PbO (Pmn21) by HSE06 => calculated smallest direct gap 2.71 eV; vs experiment: PbO (P4/nmm): smallest direct gap = 2.84 eV (300 K, optical absorption)
SrBiO2Cl (I41/amd) by r²SCAN => calculated smallest direct gap 3.93 eV; vs experiment: SrBiO2Cl (Cmcm): band gap = 3.5 eV (powder)
CsCa(NO2)3 (R3) by HSE06 => calculated smallest direct gap 4.83 eV, volumetric mass density 2.94 g/cc, decomposition energy ΔEd (compound minus competing phases) 112 meV per atom
Ba₂Mn₃As₄ (Amm2) by HSE06 => calculated smallest direct gap 0.73 eV
CsLiGeF₆ (Imma) by HSE06 => calculated smallest direct gap 5.83 eV
Li2CaMgBi2 (P-4m2) by HSE06 => calculated smallest direct gap 1.29 eV
SrCeN₂ (R3̄m) by HSE06 => calculated smallest direct gap 0.85 eV
CdMn₃O₄ (R3̄m) by r2SCAN+U => calculated smallest direct gap 0.84 eV
delta-lithium aluminium oxide by HSE06 => calculated smallest direct gap 8.37 eV, volumetric mass density 3.54 g/cc, decomposition energy ΔEd (compound minus competing phases) 34 meV per atom; vs experiment: density = 3.51 g/cm³ (δ)
AgHgInI₆ (C2) by PBE => calculated smallest direct gap 2.00 eV
vacancy-ordered double perovskite cesium hexaiodotellurate(IV) by r2SCANh => calculated smallest direct gap 2.31 eV, volumetric mass density 4.58 g/cc; vs experiment: density = 4.7 g/cm³ (cubic)
LaBiO₂Cl₂ (P4mm) by r2SCANh => calculated smallest direct gap 3.88 eV, volumetric mass density 6.52 g/cc
FeCrO₃(PO₄) (P1) by r2SCAN+U => calculated smallest direct gap 2.18 eV
CrVO₃ (R32) by r2SCAN+U => calculated smallest direct gap 1.22 eV
LaYS2I2 (P2/c) by HSE06 => calculated smallest direct gap 3.81 eV
RaHfBr₆ (R3̄) by HSE06 => calculated smallest direct gap 4.17 eV
actinium(III) iodide (P6₃/m) by HSE06 => calculated smallest direct gap 3.73 eV
Ba₂HfTiSe₆ (Cm) by HSE06 => calculated smallest direct gap 0.49 eV
Ca(N3)2 (Fddd) by HSE06 => calculated smallest direct gap 4.77 eV
LiMnP (P4/nmm) by HSE06 => calculated smallest direct gap 2.01 eV, volumetric mass density 3.02 g/cc; vs experiment: density = 3.05 g/cm³ (LiMnP type, measured density)
Mg3UN4 (I4/mmm) by PBE => calculated smallest direct gap 1.11 eV
ZrIrP (F-43m) by HSE06 => calculated smallest direct gap 1.57 eV
CuFe2S3Br (Cm) by r²SCAN => calculated smallest direct gap 0.63 eV
caustic soda (Pbcm) by HSE06 => calculated smallest direct gap 5.51 eV